Formula & Space group & System & Theory & Remark & Result & experimental value \\
\hline
trigonal barium disilicide & P-3m1 & -1.5% biaxial strain in the (0001) plane & revPBE & - & V/N 25.8 Å3/atom & unstrained BaSi2 (P-3m1): volume = 25.20 Å³/atom (diffraction) \\
Co3Au3Sn2 & R-3m & - & r2SCAN & - & heat of formation 0.17 eV per atom & - \\
PtTa2P3F3 & Cm & - & HSEsol & - & calculated minimum direct band gap 0.936 eV & - \\
AlPS4 & P-42c & +2.4% biaxial strain in the (001) plane & PBE+D3(BJ) & - & unit-cell edge length a 5.821 angstrom; density ρ 2.178 g/cm^3; mean nearest-neighbor separation 2.108 angstrom; d_min(P–first shell) 2.074 angstrom; maximum first-shell bond length around phosphorus 2.074 angstrom & - \\
nordenskiöldine (CaB2SnO6) & - & -1.5% biaxial strain in the (10-10) plane & CHGNet 0.3.0 (machine-learned potential) & - & V/N 11.2 Å3/atom & unstrained CaB2SnO6 (R-3): volume = 10.96 Å³/atom (diffraction) \\
AuGaTe2 & P4/nmm & +3% biaxial strain in the (001) plane & PBE & - & V/N 26.0 Å3/atom & - \\
La2Y2Lu2O9 & P3m1 & -1.2% uniaxial strain along [0001] & r2SCAN & doubtful & hole effective mass (harmonic mean over directions) 4.947 m0 & - \\
Co2PtNi2 & R3m & -1.2% biaxial strain in the (0001) plane & PET-OMat-S (machine-learned potential) & - & strain energy 5.172 meV/atom; mean in-plane normal stress in the tension-positive convention -5.883 GPa & - \\
InGaPAs & P3m1 & -2.4% biaxial strain in the (0001) plane & GFN1-xTB (tight binding) & without LO-TO splitting & maximum zone-center phonon frequency (no LO-TO splitting) 336 cm^-1 & - \\
NiPdGe & P-62m & - & SevenNet-l3i5 (machine-learned potential) & - & V/N 13.9 Å3/atom & - \\
Hf3Si3N8 & P-6 & - & r2SCAN & doubtful: it includes the strain energy of another functional's geometry & heat of formation -1.32 eV per atom & - \\
TiPt3Si3Ge & Pm & +2% uniaxial strain along [010] & PBEsol & - & density of states N(E) averaged over approximately EF ± 0.2 eV 0.550 states/eV per atom; strain energy 2.104 meV/atom; uniaxial stress (+ tensile, − compressive) 2.244 GPa & - \\